Simulation summary

Formula & Symmetry & System & Method & Remark & Result & observed \\
\hline
Ta$_5$W$_3$ & P4/mmm & (113) surface & r2SCAN+rVV10 & - & work function 4.08 eV & - \\
Fe$_3$Pt$_4$Ag & P4/mmm & - & DFT-r2SCAN & - & largest atomic moment 3.33 μB; magnetisation 1.11 T; size of the spin polarisation at Fermi level 52 %; lead of parallel spins over the best other order 5 meV per magnetic atom & - \\
HgIn2Se4 & I-4 & - & DFT-HSE06 & - & computed band gap 1.45 eV & band gap 1.45 eV \\
Cu2SnBr6 & R-3 & - & Boltzmann equation in r2SCAN+rVV10 & relaxed again to a c axis 11% shorter than its try's & share of the lattice thermal conductivity that is tunnelling between modes at 300 K by the Boltzmann equation in r2SCAN 11.73 %; ratio of the best direction's lattice thermal conductivity to the worst's at 300 K by the Boltzmann equation in r2SCAN 2.40; lattice thermal conductivity in its worst direction at 300 K by the Boltzmann equation in r2SCAN 0.46 W/(m K); mean width of the phonons, as a share of their frequency, at 300 K by the Boltzmann equation in r2SCAN 4.45 %; mean lattice thermal conductivity at 300 K by the Boltzmann equation in r2SCAN 0.89 W/(m K) & - \\
La$_2$Rh$_2$Zn & C2/c & - & r2SCAN+rVV10 & - & net magnetic moment 0.00 μB per atom & - \\
Sr$_2$GeO$_4$ & P2$_1$/c & - & HSE06, of the electrons alone, at long wavelengths & - & birefringence 0.030; refractive index 1.759 & - \\
orthorhombic Ca$_2$Sn & - & (111) surface & DFT-r2SCAN & - & surface energy 0.70 J/m² & - \\
HfTaSe & P4/nmm & - & optB86b-vdW & - & density 12.32 g/cm³; energy above competing phases 49 meV/atom; states at Fermi level 0.66 per eV per atom & - \\
Cu$_2$ZnSnS$_4$ & I-42m & - & DFT-r2SCAN & - & lattice thermal conductivity along a at 300 K by the Boltzmann equation in r2SCAN 10.09 W/(m K); lattice thermal conductivity along b at 300 K by the Boltzmann equation in r2SCAN 10.09 W/(m K); lattice thermal conductivity along c at 300 K by the Boltzmann equation in r2SCAN 9.48 W/(m K); free path beyond which half of the heat is carried at 300 K by the Boltzmann equation in r2SCAN 188.2 nm; mean lattice thermal conductivity with one isotope of each element at 300 K by the Boltzmann equation in r2SCAN 10.01 W/(m K); share of the heat-carrying phonons' scattering that is by four-phonon collisions at 300 K by the Boltzmann equation in r2SCAN 18.3 % & thermal conductivity 3 W/(m K) (300 K, measured total conductivity of a poor electrical conductor) \\
monoclinic Gd$_2$MoO$_6$ & - & - & r2SCAN+U & without scattering by spins & lattice thermal conductivity along a at 300 K by the Boltzmann equation in r2SCAN+U 2.48 W/(m K); lattice thermal conductivity along b at 300 K by the Boltzmann equation in r2SCAN+U 2.32 W/(m K); lattice thermal conductivity along c at 300 K by the Boltzmann equation in r2SCAN+U 3.24 W/(m K); lattice thermal conductivity in its best direction at 300 K by the Boltzmann equation in r2SCAN+U 3.29 W/(m K); mean lattice thermal conductivity with one isotope of each element at 300 K by the Boltzmann equation in r2SCAN+U 2.71 W/(m K) & - \\
zinc-blende BeTe & - & - & a fit to the RPA's screening (on r2SCAN's bands) & - & inverse range of the screening 1.21 Å⁻¹ & - \\
NbFe$_3$Ni$_{12}$ & P4/mmm & - & r2SCAN+DMFT at 600 K with a fixed double counting, paramagnetic, with an assumed rate for phonons & - & resistivity at 600 K by DMFT 152 μΩ cm; paramagnet's Seebeck coefficient at 600 K by DMFT 17 μV/K & - \\